Calculated properties

O3-ScNaO2 in R-3m, rhombohedral by DFT-r2SCAN => mean atomic volume 11.7 A^3/atom [lab value: volume 11.77 Å³/atom (diffraction)]
GaCo5Sc2B2 in P4/mbm, tetragonal, (100) face, NM calculation by DFT-PBEsol => vacuum work function 3.96 eV
pyrite-type RhTe2, (100) face by DFT-r2SCAN => vacuum work function 4.57 eV
PdHg8As15 in P1 by r²SCAN+rVV10 => formation energy per atom 0.05 eV per atom
4Hb-TaS2 in P63/mmc by DFT-r2SCAN => shear modulus G 26 GPa, elastic modulus 64 GPa
InZnAsTe in Pmn21, orthorhombic by DFT-r2SCAN => optical dielectric constant calculated with r2SCAN 9.91
SrIrGa3 in I4mm by DFT-r2SCAN => formation energy per atom -0.56 eV per atom
chalcopyrite MgSiP2 in I-42d, tetragonal by the study of doping limits (r²SCAN, against HSE06's band edges) => n-type Fermi-level limit below E_C -0.429 eV, p-type doping limit above the VBM 0.28 eV
Zr3Ba4O10 in I4/mmm, tetragonal by DFT-r2SCAN => net magnetization 0.00 μB per atom
Sc2CS in R-3m, rhombohedral by DFT-HSE06 => formation energy per atom -1.50 eV per atom
Ti7Pb24SiO40 in P1, triclinic by r²SCANh => net magnetization 0.00 μB per atom
Pt2GeBi3 in Pm, monoclinic by DFT-r2SCAN => mean atomic volume 24.6 A^3/atom